Simulation summary

1. Ba4TiCr3O12 (space group Cmmm): r2SCAN net moment 0.30 μB per atom
2. ordered InTe$_{0.5}$Se$_{0.5}$, ultrathin sheet, in-plane uniaxial ε = +2%, ⊥ shortest lattice translation: HSE06 (remark: doubtful) electron affinity 3.95 eV
3. HfWTi2Si4 (space group Pm): rSCAN density of states within about 0.2 eV of the Fermi level 0.489 states/eV per atom
4. Sc$_{2}$CO (space group P-6m2): PBEsol volume 13.8 Å³ per atom
5. Ga2AlN3 (space group P3m1), +4.5% biaxial strain in the (0001) plane, other dimensions held: PBEsol (remark: without LO-TO splitting) top optical phonon 695 cm⁻¹
6. CsKPb$_{2}$I$_{6}$ (space group P4/mmm): MACE-MPA-0 (machine-learned potential) energy of formation -1.11 eV per atom
7. W2S3Se (space group P-3m1): rev-vdW-DF2 density 8.050 g/cm³, mean distance to the nearest neighbour 2.439 Å, lattice constant a 3.203 Å, lattice constant c 25.20 Å
8. A-La$_{2}$O$_{3}$, (0001) plane strained biaxially by -2.4%: PET-OMat-S+D3(BJ) (machine-learned potential) volume 15.9 Å³ per atom [measured: unstrained La2O3 (Ia-3): volume 18.62 Å³/atom (diffraction)]
9. NiPd2In (space group F-43m): LDA density of states within about 0.2 eV of the Fermi level 0.525 states/eV per atom, mean Fermi velocity 5.099 10⁵ m/s
10. Zn$_{4}$STe$_{2}$Se (space group Pmm2): LDA mean electron mass 0.11 electron masses
11. SnSi$_{5}$Ge$_{5}$C (space group Cm): PET-OMAD-S (machine-learned potential) volume 20.1 Å³ per atom
12. Sc$_{3}$GaO$_{6}$ (space group R3), (11-20) plane strained biaxially by -3%: revTPSS mean electron mass 1.82 electron masses
13. TiGa$_{2}$AlP$_{4}$ (space group Pm): LDA density of states within about 0.2 eV of the Fermi level 0.487 states/eV per atom, largest spin moment on one atom 0.000 μB
14. AgCuAl$_{3}$ (space group P2/m): PBE density of states within about 0.2 eV of the Fermi level 0.276 states/eV per atom
15. HfZr2TiSe8 (space group P-4m2): r2SCAN (remark: doubtful: it includes the strain energy of another functional's geometry) energy of formation -1.15 eV per atom
16. Ge3Si3N8 (space group R3), +0.8% biaxial strain in the (0001) plane: LDA strain normal to the (0001) plane -0.407 %